AlAgPtW [F-43m, cubic] by SevenNet-l3i5 (machine-learned potential) => volume 16 Å³ per atom
BiSb3Se4Te2 [Pm] by r2SCAN+D3(BJ) => volume 30 Å³ per atom
Ru2BaKO6 [Pmmm, orthorhombic] by PBEsol => volume 12 Å³ per atom
YRu2GeP [I4mm] by HSE06 => volume 16 Å³ per atom
Pt2YCa [P4/mmm, tetragonal] by r2SCAN => volume 21 Å³ per atom
Rh2CuSi [Immm] by optPBE-vdW => volume 13 Å³ per atom
MgSO4 [I-4], +0.5% uniaxial strain along [001] by HSE06 => volume 18 Å³ per atom; vs measured: unstrained MgSO4 (Pnma): volume 11.30 Å³/atom (4 K, diffraction)
WIr5 [Cmmm] by OFR2 => volume 14 Å³ per atom
CuMgTlS2 [P2/c, monoclinic], at 1.5 gigapascals by PBEsol => volume 21 Å³ per atom
PdAuCuIn [F222] by PBEsol => volume 16 Å³ per atom
PtNiCu2 [P4/mmm] by vdW-DF2 => volume 14 Å³ per atom
Cu3Ag2Ta [P4mm, tetragonal], at 4 gigapascals by HSEsol+SOC => volume 14 Å³ per atom
Al4NAs3 [Amm2, orthorhombic] by r2SCAN+D3(BJ) => volume 19 Å³ per atom
Ga4ZrSc [F-43m, cubic] by HSE06 => volume 17 Å³ per atom
KGeSb [P3m1, trigonal] by vdW-DF3-opt2 => volume 31 Å³ per atom
Ba2PtSe [P4/mmm] by r2SCAN => volume 35 Å³ per atom